DFT results

## AlCdCuS$_{3}$ (space group C222)
DFT-HSE06 results
net spin moment: 0.00 μ_B/atom

## Bi$_{2}$La$_{4}$O (space group I4/mmm)
r2SCAN+rVV10 results
elongation of the equilibrium morphology: 1
equilibrium morphology flatness: 1.365
area-averaged γ of the equilibrium crystal shape (ECS): 0.73 J m-2
formation energy ΔE$_{f}$ for a 5 nm crystallite: -1.430 eV/atom

## SrLa8Hf15Ir16 (space group P-4m2)
DFT-PBEsol results
net spin moment: 0.00 μ_B/atom

## RhMg$_{2}$(001) surface (space group I4/mmm)
DFT-r2SCAN results
E$_{surf}$: 0.56 J m-2

## Sn$_{4}$Cu$_{3}$BaO$_{12}$ (space group Im$\bar{3}$)
r2SCAN+U results
mass density: 7.11 g/cm³
formation energy with respect to competing phases: 38 meV per atom

## Ru$_{2}$GdB$_{2}$ (space group Fddd)
DFT-r2SCAN results
E$_{form}$: -0.59 eV/atom

## Ti$_{5}$Zn$_{16}$Ge$_{3}$O$_{32}$ (space group C2/m), without spin polarization
r2SCANh results
mass density: 5.65 g/cm³

## Al$_{4}$Sc$_{2}$Ba$_{6}$O$_{15}$ (space group P2/c)
DFT-r2SCAN results
mass density: 5.19 g/cm³
formation energy with respect to competing phases: -11 meV per atom
cohesive energy per atom: 6.18 eV/atom

## ThSbSe (space group P4/nmm)
r2SCAN+rVV10 results
mass density: 9.02 g/cm³
formation energy with respect to competing phases: 26 meV per atom
cohesive energy per atom: 5.42 eV/atom
density of states at the Fermi level: 0.43 per eV per atom

## Be$_{2}$Ni$_{3}$Fe (space group P4/mmm)
DFT-r2SCAN results
V/N: 9.5 Å3/atom

## In$_{2}$Ni$_{3}$Se$_{2}$ (space group R$\bar{3}$m)
r2SCAN+rVV10 results
elongation of the equilibrium morphology: 1
equilibrium morphology flatness: 1.35
percentage area of the main crystallographic form in the equilibrium habit: 36 %
area-averaged γ of the equilibrium crystal shape (ECS): 0.922 J m-2
formation energy ΔE$_{f}$ for a 5 nm crystallite: -0.247 eV/atom
degree of sphericity of the equilibrium crystal habit: 0.92

## PdY(021) surface (space group Cmcm), slab: large
RPBE results
adsorption energy of atomic hydrogen at the GGA-RPBE level: -0.745 eV

## barytocalcite barium calcium carbonate
DFT-r2SCAN results
V/N: 13.3 Å3/atom
measured: volume 13.32 Å³/atom (diffraction)

## Sc$_{5}$O$_{2}$ (space group C2/c)
DFT-r2SCAN results
γ (most stable face and termination): 1.19 J m-2
work function Φ for the most stable facet and termination: 3.30 eV

## PdBaSb$_{2}$ (space group Cmcm)
r2SCAN+rVV10 results
net spin moment: 0.00 μ_B/atom

## In24WAs7Te24 (space group Cm)
r2SCAN+rVV10 results
mass density: 5.86 g/cm³
formation energy with respect to competing phases: 88 meV per atom
cohesive energy per atom: 3.05 eV/atom

## Sb$_{8}$Te$_{3}$ (space group R$\bar{3}$m)
DFT-r2SCAN results
mass density: 6.26 g/cm³
formation energy with respect to competing phases: 4 meV per atom
cohesive energy per atom: 2.52 eV/atom
density of states at the Fermi level: 0.06 per eV per atom

## CoZr$_{2}$Sc(010) surface (space group Pnma), without spin polarization
DFT-r2SCAN results
work function φ: 3.05 eV

## Ir$_{2}$MgSi (space group Fm$\bar{3}$m)
DFT-r2SCAN results
mass density: 13.58 g/cm³
formation energy with respect to competing phases: 69 meV per atom
cohesive energy per atom: 5.75 eV/atom
density of states at the Fermi level: 0.20 per eV per atom

## CaTiN2 (space group P4/nmm), neutral N vacancy, N-rich
DFT-r2SCAN results
defect formation energy: 2.70 eV

## Ni$_{5}$O$_{6}$ (space group C2/m)
r2SCAN+U results
shear elastic modulus: 90 GPa
E: 228 GPa

## Ti$_{2}$ZrC$_{3}$ (space group P$\bar{3}$m1), neutral C vacancy
DFT-r2SCAN results
total magnetic moment change ΔM upon vacancy formation: 0.00 Bohr magnetons

## Cu$_{11}$Sr (space group I4$_{1}$/amd)
DFT-r2SCAN results
V/N: 13.7 Å3/atom

## pyrochlore lutetium pyrogermanate (space group Fd$\bar{3}$m)
DFT-HSE06 results
V/N: 10.8 Å3/atom
measured: Lu2Ge2O7 (P41212): volume 12.57 Å³/atom (diffraction)

## Sn$_{2}$AsTe$_{4}$ (space group C2/m)
r2SCAN+rVV10 results
net spin moment: 0.00 μ_B/atom

## Cs$_{3}$Se$_{2}$H (space group P2$_{1}$/c)
r2SCAN+rVV10 results
E$_{form}$: -1.06 eV/atom

## InBiSe$_{3}$ (space group Pnma)
r2SCAN+rVV10 results
incompressibility: 36 GPa

## GaLaBaO$_{4}$ (space group P2$_{1}$2$_{1}$2$_{1}$)
DFT-r2SCAN results
mass density: 6.33 g/cm³
formation energy with respect to competing phases: -19 meV per atom
cohesive energy per atom: 5.87 eV/atom

## NiMnSi (space group Pnma)
r2SCAN+rVV10 results
mass density: 6.62 g/cm³
formation energy with respect to competing phases: -70 meV per atom
cohesive energy per atom: 4.94 eV/atom
density of states at the Fermi level: 0.22 per eV per atom

## SnBr2F2 (space group C2/c)
r2SCAN+rVV10 results
V/N: 24.9 Å3/atom

## Cu$_{16}$HoBa$_{7}$O$_{16}$ (space group I$\bar{4}$2m)
r2SCANh results
E$_{form}$: -1.52 eV/atom

## Ga$_{3}$AgAs$_{2}$Te$_{2}$(001) surface (space group P$\bar{4}$m2)
r2SCAN+rVV10 results
ionization potential: 4.49 eV